Calculated properties

Calculations on carbon replacing nitrogen (site 2 of 2) in hexagonal BN [#187] (1 in 18) with DFT-PBEsol yield a calculated maximum gap around the Fermi energy of 2.871 eV and a calculated E_LUMO − E_HOMO of 0.381 eV. Experimentally, undoped BN (P-6m2) has an optical gap of 6.04 eV (deep-UV cryogenic micro-photoluminescence of the exciton). Calculations on the rhombohedral PdIr (10-11) surface [#166] (7.1 Å film) with DFT-PBEsol yield an electronic DOS in a window of about ±0.2 eV centered on the Fermi energy of 1.361 states/eV per atom. With DFT (LDA), we obtain for a neutral S vacancy in a sheet of WS2 (under +1.2% of biaxial strain in its plane, 36-atom cell) an EA of 4.66 eV. With SevenNet-0 (machine-learned potential), we obtain for a neutral missing hafnium atom in trigonal HfNbN2 [#156] (36-atom cell, from the pure elements) a defect formation energy of 2.42 eV. With SevenNet-l3i5 (machine-learned potential), we obtain for a neutral missing tungsten atom in orthorhombic NbWCN [#25] (32-atom cell, from the pure elements) a defect formation energy of 2.51 eV. Calculations on a 2D sheet of monoclinic ordered GaTe0.25Se0.25S0.5 [#8] (2 layers) with HSE06@PBE yield a calculated energy gap of 1.78 eV. With WC, we obtain for the L12 Ni3Pd (111) surface (4.2 Å film) a calculated energy gap of 0.00 eV. Calculations on the (100) surface of SiWO4 [Cmmm] (9.5 Å film) with DFT-r2SCAN yield an electronic DOS in a window of about ±0.2 eV centered on the Fermi energy of 0.067 states/eV per atom. Calculations on a neutral missing carbon atom in orthorhombic Si3C [#44] (40-atom cell, Si-rich) with DFT-PBEsol yield a defect formation energy of 0.63 eV. With DFT-PBEsol, we obtain for a (100) thin film of Ga2Al2P3Cl3 (about 10 Å thick (on the ordered crystal's own axes), with As for the outermost P) a calculated direct band gap of 1.493 eV. With MACE-MPA-0+D3(BJ) (machine-learned potential), we obtain for rock-salt BaTe [#225] a volume per atom of 42.7 Å3/atom. In experiments on it, the volume is 42.62 Å³/atom (diffraction). Calculations on AgCu [C2/m] with DFT-PBEsol yield a volume per atom of 14.0 Å3/atom. Calculations on Nb3Mo3C5N [P31m] with DFT-PBEsol yield a second-order elastic constant C33 of 687.1 GPa, a second-order elastic constant C44 of 232.9 GPa and a νH of 0.221. Calculations on trigonal ordered Hg0.5Zn0.5S [#156] with HSE06@PBE yield a calculated direct band gap of 1.454 eV. Calculations on the (100) surface of Na5Cl3Br2 [C2/m] (9.1 Å film) with PBE+D3 yield an EA of 2.00 eV. Calculations on Sn3PbSe4 [Pm-3m] with DFT (LDA) yield a volume per atom of 25.9 Å3/atom. Calculations on Bi4Te2Se [R-3m] with DFT-HSE06 yield a calculated energy gap of 0.17 eV. With DFT-PBE, we obtain for the monoclinic ScGaO3 (100) surface [#12] (19.0 Å film) an EA of 3.04 eV. Calculations on the neutral oxygen interstitial in rock-salt LaAs [#225] (32-atom cell) with DFT-PBEsol yield an electronic DOS in a window of about ±0.4 eV centered on the Fermi energy of 0.140 states/eV per atom. Calculations on a neutral missing carbon atom (next to 3 Ga and 1 V) in rhombohedral GaVC2 [#160] (28-atom cell, from the pure elements) with DFT-PBEsol (remark: doubtful: it includes the strain energy of another functional's geometry) yield a defect formation energy of 0.38 eV. With HSE03, we obtain for Al substituting for Ga in GaB4N3P2 [R3m] (1 in 4) a calculated maximum gap around the Fermi energy of 0.522 eV and a calculated E_LUMO − E_HOMO of 0.522 eV. With DFT-PBE, we obtain for a 2D sheet of Bi6SeS2Te6 a calculated energy gap of 0.99 eV. With RPBE, we obtain for a neutral missing oxygen atom (site 3 of 4) in triclinic Na4SnO4 [#2] (36-atom cell, from the pure elements) (remark: doubtful: it includes the strain energy of another functional's geometry) a defect formation energy of 2.92 eV. With optB86b-vdW, we obtain for a 2D sheet of rhombohedral MoSeTe [#160] (4 layers) a calculated energy gap of 0.00 eV. Calculations on Sb substituting for S in S [P3221] (1 in 27) with DFT-PBEsol (remark: doubtful: it includes the strain energy of another functional's geometry) yield an energy of substitution of 0.68 eV. With DFT (LDA), we obtain for a neutral Cr interstitial in CrF3 [R-3c] (32-atom cell) a calculated E_LUMO − E_HOMO of 0.000 eV. With vdW-DF-cx, we obtain for a (100) film of TaMo (about 10 Å thick, with Nb for the outermost Ta) a WF of 3.94 eV. With DFT-PBEsol, we obtain for the orthorhombic RuVO4 (100) surface [#65] (9.8 Å film) a WF of 5.27 eV. With DFT-HSE06, we obtain for lead replacing aluminum (site 2 of 5) in trigonal YAl5N6 [#156] (1 in 15) a calculated E_LUMO − E_HOMO of 1.041 eV, a total spin magnetic moment of the cell of 1 μ_B and a maximum site-projected spin moment of 0.195 μ_B. With DFT-HSE06, we obtain for cubic ordered InSb0.75As0.25 [#215] a calculated energy gap of 0.27 eV. Calculations on the (010) surface of HfTiGe2 [Amm2] (3.8 Å film) with DFT-PBEsol yield a ⟨dNN⟩ of 2.664 angstrom, a slab thickness between the outermost nuclei of 2.241 angstrom and a shortest nearest-neighbor distance of 2.624 angstrom. With DFT-PBE, we obtain for the tetragonal SrHfO3 (100) surface (5.7 Å film) an EA of 1.59 eV.